W2MoS6, neutral vacancy on the W sublattice (site 2 of 2) in a sheet, 27-atom cell / revPBE / electron work function: 5.4 eV
Ir3Rh (010) surface (space group C2/m), 4.1 Å film / DFT (LDA) / electron work function: 4.6 eV
Ni2GeSi (110) surface (space group Pmm2), 6.9 Å film / DFT (r2SCAN) / electron work function: 4.8 eV
ZrTi2N3 (001) surface (space group Immm), 4.6 Å film / DFT-PBE / electron work function: 3.5 eV
RuFe2Ni (space group P4/mmm), (110) surface, 4.2 Å film / DFT (r2SCAN) / electron work function: 4.8 eV
polar LiOsO3 (11-20) surface, 7.6 Å film / DFT-PBEsol / electron work function: 5.3 eV
TiNbO4 (010) surface (space group Cmmm), 6.8 Å film / DFT (r2SCAN) / electron work function: 4.2 eV
AuCuSn2 (space group Pnnm), (001) surface, 4.3 Å film / DFT-PBEsol / electron work function: 4.5 eV
B2CTe (space group P3m1), two-dimensional crystal, 5 layers / DFT (r2SCAN) (remark: doubtful) / electron work function: 3.0 eV
C49-TiSi2 (001) surface, 8.8 Å film / PW91 / electron work function: 4.6 eV [measured: TiSi2 (Fddd): work function 4 eV (approximate mid-value of reported values)]
Sr2VO4, (001) film, about 13 Å thick, with Ba for the outermost Sr / DFT-PBEsol / electron work function: 1.1 eV
Ti2Ag, slab model of the (001) surface, about 12 Å thick, with Hf for the outermost Ti / DFT-PBE / electron work function: 4.2 eV
ZrMoIr2Si2 (100) surface (space group Pmn21), 7.6 Å film / DFT (LDA) / electron work function: 4.8 eV
FeCl2 (100) surface (space group P42/mnm), 14.9 Å film / DFT-PBE (remark: not the ground state) / electron work function: 5.7 eV
AgIn (11-20) surface (space group P3m1), 8.2 Å film / DFT-PBE / electron work function: 3.9 eV
PtSn4 (space group Ccce), (110) surface, 8.4 Å film / r²SCAN+rVV10 / electron work function: 4.4 eV [measured: PtSn4 (orthorhombic PtSn4, Ccce): work function 4.7 eV (film, (010) face, photoemission secondary electron cut-off)]
Zr3CN2 (001) surface (space group Immm), 9.9 Å film / DFT-PBE / electron work function: 2.6 eV
KBiS2 (110) surface (space group P4/mmm), 14.8 Å film / DFT-PBE (remark: doubtful) / electron work function: 4.2 eV
Cu2Al3, slab model of the (0001) surface, about 10 Å thick, with Ir for the outermost Al / DFT-PBEsol / electron work function: 4.8 eV
Ti2BC, (100) film, about 9 Å thick (on the ordered crystal's own axes), with Mn for the outermost Ti / DFT-PBEsol / electron work function: 4.4 eV
gray antimony (Sb), (10-11) face, 7.2 Å film / optB86b-vdW / electron work function: 4.6 eV [measured: Sb (R-3m): work function 4.55 eV (polycrystal, preferred literature value)]
VBC (11-20) surface (space group P-6m2), 5.5 Å film / DFT (LDA) / electron work function: 5.3 eV
ScSbSTe2 (space group Cm), two-dimensional crystal, 2 layers / PBE+D3(BJ) (remark: doubtful) / electron work function: 4.7 eV
HfTi5N6 (space group C2/m), (100) surface, 6.5 Å film / DFT (r2SCAN) / electron work function: 2.8 eV
FePt, slab model of the (110) surface, about 11 Å thick ({100} on the underlying cubic axes) / DFT-PBE / electron work function: 4.7 eV
fcc Cu (110) surface, 7.6 Å film / revPBE / electron work function: 3.9 eV [measured: work function 4.48 eV (fcc, single crystal, (110) face, photoemission)]
Co, (0001) film, about 10 Å thick, with Cu for the outermost Co / DFT-PBEsol / electron work function: 5.1 eV
BaPb3 (0001) surface (space group R-3m), 14.3 Å film / DFT-PBEsol / electron work function: 3.2 eV
CuSnO2 (space group P4mm), two-dimensional crystal, 5 layers / PBE+D3(BJ) (remark: doubtful) / electron work function: 5.2 eV
YbBiSb (space group Amm2), (010) surface, 9.1 Å film / DFT (r2SCAN) / electron work function: 3.7 eV
VWN2 (100) surface (space group Imm2), 7.1 Å film / DFT-PBE / electron work function: 4.5 eV
FeN, slab model of the (110) surface, about 9 Å thick, with Mn for the outermost Fe / revPBE / electron work function: 5.0 eV